{"compound": "sodium metaborate", "space_group": "P2_1/c", "method": "GGA-PBEsol", "volume [Å³ per atom]": 13, "expt.": "NaBO2 (R-3c): volume 11.08 Å³/atom (diffraction)"}
{"compound": "RuTiCl6", "system": "sheet", "method": "RPBE", "computed smallest direct gap [eV]": 0.948}